DFT-LDA run on ordered AlTe0.25Se0.25S0.5, 2D slab (remark: doubtful) finished: valence band maximum below the vacuum level = 5.62 eV
PET-MAD-S 1.6+D3(BJ) (machine-learned potential) run on CaIn2Se4 (I-4) finished: elastic tensor component C11 = 68.59 GPa, elastic tensor component C12 = 19.18 GPa, elastic tensor component C13 = 20.78 GPa, elastic tensor component C33 = 17.38 GPa, elastic tensor component C44 = 11.36 GPa
DFT (PBE) run on Ga2AlN2Sb (I-4m2) finished: ΔHf = -0.36 eV atom⁻¹
WC run on Cu2ZnSnSe4 (I-42m), at 8 GPa finished: calculated energy gap = 0.00 eV; vs experiment: Cu2ZnSnSe4 (tetragonal (kesterite or stannite), I-4) at ambient pressure: band gap = 0.95 eV (300 K, spectroscopic ellipsometry)